Calculations on Ba2GaTaO6 (Fm-3m, #225) with mBEEF yield a volume of 13.2 Å³ per atom.

With DFT-PBEsol, we obtain for B7P3As2Sb2 (R3m, #160) a volume of 13.9 Å³ per atom.

With HSE12s+SOC, we obtain for Zr3RhCu2Al3 (P-62m, #189) a volume of 16.8 Å³ per atom.

With GFN1-xTB (tight binding), we obtain for In5GaP5As (P3m1, #156) (-2% biaxial strain parallel to (11-20)) a volume of 25.4 Å³ per atom.

In the lab, Br (Cmce) at ambient pressure shows a volume of 32.57 Å³/atom (123 K, diffraction). With r2SCAN+D3(BJ), we obtain for Br (Fmmm) (at 2 GPa) a volume of 29.9 Å³ per atom.

With BEEF-vdW, we obtain for La3Ga (I4/mmm, #139) a volume of 30.5 Å³ per atom.

Calculations on Ga2CO (R-3m) with hybrid DFT (HSE06) yield a volume of 11.0 Å³ per atom.

With DFT-PBEsol, we obtain for Li5Cu (P4/mmm, #123) a volume of 16.9 Å³ per atom.

Calculations on ordered WGe0.5Si0.5 (Fm-3m, #225) with MACE-MPA-0 (machine-learned potential) yield a volume of 15.0 Å³ per atom.

With HISS, we obtain for ZnCrF6 (R-3, #148) (+1.2% [0001] uniaxial strain) a volume of 12.8 Å³ per atom.

With hybrid DFT (HSE06), we obtain for Pt7Ag (Fm-3m, #225) a volume of 15.3 Å³ per atom.

Calculations on HfZr2Ru3Fe3Si3 (Imm2, #44) with HISS yield a volume of 13.6 Å³ per atom.